formula; space group; case; functional; remark; volume per atom [Å3/atom]; expt.
1T-VTe2; P-3m1; -; DFT (LDA); doubtful; 23; VTe2 (C2/m): volume = 24.47 Å³/atom (diffraction)
rhombohedral TiSn3S7Se; #160; uniaxial [0001] strain of -2%; DFT (PBEsol); -; 22; -
triclinic LuPd3Au; #1; -; DFT (PBEsol); -; 17; -
CuAl5Se8; F-43m; -; DFT (r2SCAN); -; 21; -
C4Br4S3; P-1; -; PET-MAD-S 1.6+D3(BJ) (machine-learned potential); -; 23; -
rhombohedral HfCoNiSi3; #160; ε_biax = +1% in the (0001) plane; DFT (PBEsol); -; 15; -
orthorhombic Ta5Mo; #65; -; DFT (r2SCAN); -; 18; -
tetragonal Ir3NiCu2; #99; -; SevenNet-l3i5 (machine-learned potential); -; 13; -